Calculated properties

DFT-PBEsol predicts that 3R β-CuCNS has a calculated direct gap Eg,dir of 2.418 eV. Measurements on CuCNS (rhombohedral beta-CuCNS, R3m) find a smallest direct gap of 3.84 eV (film, UV-vis absorption). hybrid DFT (HSE06) predicts that Ca3Ir2O6 in R-3c, no. 167 (lattice parameters set to Ca3Co2O6 values) has a calculated direct gap Eg,dir of 1.492 eV and a maximum local spin moment of 0.001 μB. DD-r2SCANH predicts that Kr in Fm-3m, no. 225 has a calculated direct gap Eg,dir of 12.14 eV. Measurements on Kr (solid, Fm-3m) find a band gap of 11.6 eV (single crystal). hybrid DFT (HSE06) gives In3Ga2SbAs4 in Cm, no. 8 a calculated direct gap Eg,dir of 0.234 eV. DFT (LDA) predicts that 21R-SiC in R3m (at 2 GPa) has a calculated direct gap Eg,dir of 2.975 eV. In the lab, SiC (cubic, F-43m) at ambient pressure shows a smallest direct gap of 6.0 eV (300 K). hybrid DFT (HSE06) gives Al3GaP4S12Se4 in P1, no. 1 a calculated direct gap Eg,dir of 3.249 eV and a median optical excitation energy of 7.184 eV. PBEsol+D3(BJ) gives Ba2SiO4 in P2_1/m, no. 11 (under biaxial strain of -3.6% in the (100) plane) a calculated direct gap Eg,dir of 4.566 eV. N12 predicts that YCu2BiO2Se2 in Cmm2, no. 35 (at 5 GPa) has a calculated direct gap Eg,dir of 1.372 eV. mBEEF gives Sr3Al3Si2SbO14 in P321, no. 150 a calculated direct gap Eg,dir of 5.125 eV. DFT (r2SCAN) gives BaAgN in C2/c, no. 15 ([010] axis strained uniaxially by +2.4%) a calculated direct gap Eg,dir of 0.664 eV. hybrid DFT (HSE06) predicts that In3Al3P4As2 in P3m1, no. 156 (under biaxial strain of +2% in the (0001) plane) has a calculated direct gap Eg,dir of 1.705 eV and a hole conductivity effective mass (directional harmonic mean) of 0.282 mₑ. r2SCANh predicts that NiAs-type BaO has a calculated direct gap Eg,dir of 3.672 eV. Experiment gives BaO (NaCl type, Fm-3m) a smallest direct gap of 3.98 eV (single crystal, 2 K, direct gap at X point).